Calculated properties

When tetragonal rutile tin dioxide (-2% uniaxial strain along [100]) is calculated with PBE+D3, the theoretical energy gap is 0.98 eV. Measurements on SnO2 (P42/mnm) find a band gap of 3.6 eV (n-type).

When ordered Cd0.5Zn0.5S (P6_3mc, No. 186) (-2% biaxial strain in the (10-10) plane) is calculated with GGA-PBEsol, the theoretical energy gap is 1.29 eV.

When MgHg3Ge2Se8 (C2) (+0.8% biaxial strain in the (001) plane) is calculated with GGA-PBE, the theoretical energy gap is 0.53 eV.

We ran RPBE on FeCoSeTe (Pmm2, No. 25) (-2.25% biaxial strain in the (001) plane) and found that its theoretical energy gap is 0.00 eV.

When tetragonal double perovskite Sr2CdWO6 is calculated with PBE0@PBE, the theoretical energy gap is 5.63 eV.

When beta-LiPb (Pm-3m, No. 221) is calculated with WC, the theoretical energy gap is 0.00 eV.

We ran PBE0 on wurtzite aluminum phosphide (+2% uniaxial strain along [1-100]) and found that its theoretical energy gap is 3.24 eV. In experiments on unstrained AlP (F-43m), the band gap is 2.45 eV (300 K, indirect).

We ran GGA-PBEsol on CaHoPd2 (Fm-3m, No. 225) (+3% biaxial strain in the (001) plane, other dimensions held) (remark: not the ground state) and found that its theoretical energy gap is 0.00 eV.

When TiNbVN3 (Imm2, No. 44) (+3% uniaxial strain along [100]) is calculated with GGA-PBE, the theoretical energy gap is 0.00 eV.

When Ti2NbAl5 (Pmm2) is calculated with GGA-PBE, the theoretical energy gap is 0.00 eV.

We ran GGA-PBEsol on SrBaRu2O6 (Fm-3m, No. 225) and found that its theoretical energy gap is 0.00 eV.

We ran GGA-PBEsol on CoPd2Ni3 (C2, No. 5) (-1% uniaxial strain along [001]) and found that its theoretical energy gap is 0.00 eV.

When MoSTe (R3m, No. 160) (+2.4% biaxial strain in the (0001) plane) is calculated with r2SCAN+rVV10, the theoretical energy gap is 0.31 eV.

We ran HSE06@PBE on BaZnSe2 (P3m1) (at 1 GPa) and found that its theoretical energy gap is 1.36 eV.

We ran GGA-PBE on ordered Ge0.25Si0.75 (Fmm2, No. 42) (+2% biaxial strain in the (100) plane, other dimensions held) (remark: doubtful: the gap is so narrow that the bands may be crossed or inverted) and found that its theoretical energy gap is 0.07 eV.

When ordered Mg0.6Cd0.4O (Immm, No. 71) (+1% biaxial strain in the (001) plane) is calculated with PBE0+D3(BJ) (remark: doubtful: the step to a band edge, which was taken from another method's bands, may not hold here), the theoretical energy gap is 3.59 eV.

When RuIr (P4/mmm, No. 123) (+0.75% biaxial strain in the (001) plane) is calculated with GGA-PBEsol, the theoretical energy gap is 0.00 eV.

We ran DFT-LDA on dihafnium sulfide (Hf2S) (P6_3/mmc, No. 194) and found that its theoretical energy gap is 0.00 eV.

When Hf2ZrNbO8 (Amm2, No. 38) is calculated with PW91, the theoretical energy gap is 0.00 eV.

We ran r2SCAN+rVV10 on LuScTa2O8 (C2, No. 5) and found that its theoretical energy gap is 4.29 eV.

We ran GGA-PBE on Cd3BeS3Se (P3m1) and found that its theoretical energy gap is 0.99 eV.

We ran PBEsol+D3(BJ) on MgAl2SiO6 (P-3m1, No. 164) (+3% biaxial strain in the (0001) plane, other dimensions held) and found that its theoretical energy gap is 0.75 eV.

When ordered CdSe0.2Te0.8 (I4/mmm, No. 139) (-1% uniaxial strain along [110]) is calculated with GGA-PBEsol, the theoretical energy gap is 0.00 eV. Experiment gives unstrained CdSe0.2Te0.8 (alloy, F-43m) a band gap of 1.43 eV (photoluminescence).

We ran DFT-LDA on In4C3N (Pm-3m, No. 221) and found that its theoretical energy gap is 0.00 eV.

When ordered CGe2.5Si2.5 (P3m1, No. 156) is calculated with GGA-PBEsol, the theoretical energy gap is 0.00 eV.

We ran r2SCAN meta-GGA on ordered Sn0.25Ge0.75O2 (C2/m, No. 12) (+1% biaxial strain in the (001) plane) and found that its theoretical energy gap is 1.33 eV.

When Mg3SeTe2 (P3m1, No. 156) is calculated with BLYP, the theoretical energy gap is 1.82 eV.

We ran r2SCAN+D3(BJ) on MgSnO2 (P4mm, No. 99) and found that its theoretical energy gap is 1.75 eV.

When Ba2TiSnO6 (P4/mmm, No. 123) (on the lattice of Pb2TiSnO6) is calculated with TPSS, the theoretical energy gap is 2.05 eV.

When WNbC2 (R-3m, No. 166) (on the lattice of CrNbC2) is calculated with AM05, the theoretical energy gap is 0.00 eV.

When HfPtS4 (P2/m) is calculated with HSE06@PBE, the theoretical energy gap is 1.34 eV.

When HfZr3Si3Ge (Pm, No. 6) is calculated with GGA-PBE, the theoretical energy gap is 0.00 eV.